Computed values

We ran DFT (r2SCAN) on TiNbN₂ (#123) (biaxially strained by -0.8% in the (001) plane) and found that its unit-cell parameter a is 3.046 Å, its c is 4.337 Å, its ρ_calc is 6.963 g/cm^3, its mean nearest-neighbour distance is 2.154 Å, its shortest Ti–X distance (X in the first shell) is 2.154 Å and its d_max from Ti to its first coordination shell is 2.169 Å.

When Bi₄SSeTe₄ (#160) is calculated with r²SCAN+rVV10, the unit-cell parameter a is 4.289 Å, the c is 60.97 Å, the ρ_calc is 7.473 g/cm^3, the mean nearest-neighbour distance is 3.026 Å, the shortest S–X distance (X in the first shell) is 3.013 Å and the d_max from S to its first coordination shell is 3.023 Å.

When HfZrV6Ge4 (Amm2) is calculated with DFT (r2SCAN), the unit-cell parameter a is 5.124 Å, the b is 5.119 Å, the c is 14.06 Å, the ρ_calc is 7.796 g/cm^3, the mean nearest-neighbour distance is 2.591 Å and the shortest V–X distance (X in the first shell) is 2.554 Å.

When NiPdIn2 (Pmm2) (+0.5% biaxial strain in the (001) plane) is calculated with DFT (r2SCAN), the unit-cell parameter a is 3.230 Å, the b is 4.540 Å, the c is 13.42 Å, the ρ_calc is 9.988 g/cm^3, the mean nearest-neighbour distance is 2.726 Å and the shortest Ni–X distance (X in the first shell) is 2.664 Å.

When AgCuS (#63) (biaxially strained by -3% in the (001) plane) is calculated with DFT (r2SCAN), the unit-cell parameter a is 3.817 Å, the b is 6.563 Å, the c is 8.482 Å, the ρ_calc is 6.360 g/cm^3, the mean nearest-neighbour distance is 2.278 Å and the shortest S–X distance (X in the first shell) is 2.189 Å. In experiments on AgCuS (Cmcm), a = 4.06, b = 6.66, c = 7.99 Å (diffraction, on the paper's own axes). In experiments on unstrained AgCuS (stromeyerite, Cmcm), the density is 6.194 g/cm³ (X-ray density).

When Be₄CdTe₅ (#119) is calculated with DFT (r2SCAN), the unit-cell parameter a is 4.096 Å, the c is 29.72 Å, the ρ_calc is 5.237 g/cm^3 and the mean nearest-neighbour distance is 2.500 Å.

We ran DFT (r2SCAN) on PbSb2O6 (P-31m) (at 5 GPa) and found that its unit-cell parameter a is 5.286 Å, its c is 5.217 Å, its ρ_calc is 7.191 g/cm^3, its mean nearest-neighbour distance is 2.045 Å, its shortest Pb–X distance (X in the first shell) is 2.511 Å and its d_max from Pb to its first coordination shell is 2.511 Å. In the lab, PbSb2O6 (P-31m) at ambient pressure shows a = 5.295, c = 5.372 Å (diffraction).

We ran DFT-PBEsol on MnPd₂Ag (#123) (at a pressure of 16 GPa) and found that its unit-cell parameter a is 3.871 Å, its c is 3.654 Å, its ρ_calc is 11.39 g/cm^3, its mean nearest-neighbour distance is 2.662 Å and its average of the 12 shortest interatomic distances from the Mn site is 2.687 Å.

We ran DFT (r2SCAN) on Bi2O2Te (I4/mmm) and found that its unit-cell parameter a is 3.992 Å, its c is 12.79 Å, its ρ_calc is 9.408 g/cm^3, its mean nearest-neighbour distance is 2.564 Å, its shortest O–X distance (X in the first shell) is 2.345 Å and its d_max from O to its first coordination shell is 2.345 Å. In experiments on it, a = 3.98, c = 12.7 Å (tetragonal layered).

When Ga₂Al₂Te₅Se (#1) is calculated with hybrid DFT (HSE06), the unit-cell parameter a is 7.109 Å, the b is 7.247 Å, the c is 7.253 Å, the ρ_calc is 4.888 g/cm^3 and the mean nearest-neighbour distance is 2.550 Å.

When Ge₂Bi₂S₅ (#164) is calculated with r²SCAN+rVV10, the unit-cell parameter a is 3.924 Å, the c is 15.64 Å, the ρ_calc is 5.762 g/cm^3, the mean nearest-neighbour distance is 2.712 Å, the shortest Ge–X distance (X in the first shell) is 2.713 Å and the d_max from Ge to its first coordination shell is 2.727 Å.

When SrRuO₃ (#186) (at a pressure of 15 GPa) is calculated with DFT (r2SCAN), the unit-cell parameter a is 5.259 Å, the c is 4.903 Å, the ρ_calc is 6.693 g/cm^3 and the mean nearest-neighbour distance is 2.097 Å. As measured, SrRuO3 (orthorhombic, Pnma) at ambient pressure has a density of 6.484 g/cm³.

When Nb₃Au (#223) (biaxially strained by +3% in the (111) plane) is calculated with DFT (r2SCAN), the unit-cell parameter a is 5.258 Å, the ρ_calc is 10.90 g/cm^3, the mean nearest-neighbour distance is 2.701 Å, the shortest Nb–X distance (X in the first shell) is 2.630 Å, the d_max from Nb to its first coordination shell is 3.357 Å and the strain along the (111) plane normal is -3.638 %. In the lab, unstrained Nb3Au (W3O type (cP8), Pm-3n) shows a = 5.203 Å (polycrystal, X-ray diffraction).

When Pt5Sn2 (P4/mmm) (+1% uniaxial strain along [110]) is calculated with DFT (r2SCAN), the unit-cell parameter a is 4.039 Å, the c is 7.557 Å, the ρ_calc is 16.34 g/cm^3, the mean nearest-neighbour distance is 2.739 Å, the shortest Sn–X distance (X in the first shell) is 2.704 Å and the d_max from Sn to its first coordination shell is 2.871 Å.

When Ni₄AuAgIn₆ (#10) is calculated with DFT (r2SCAN), the unit-cell parameter a is 5.320 Å, the b is 8.982 Å, the c is 5.427 Å, the ρ_calc is 9.003 g/cm^3, the mean nearest-neighbour distance is 2.668 Å and the β (conventional cell) is 119.1 °.

When Ca2Au2AsSb (P3m1) (+1% biaxial strain in the (0001) plane) is calculated with DFT (r2SCAN), the unit-cell parameter a is 4.581 Å, the c is 8.013 Å, the ρ_calc is 7.648 g/cm^3, the mean nearest-neighbour distance is 2.843 Å, the shortest Sb–X distance (X in the first shell) is 2.664 Å and the d_max from Sb to its first coordination shell is 2.664 Å.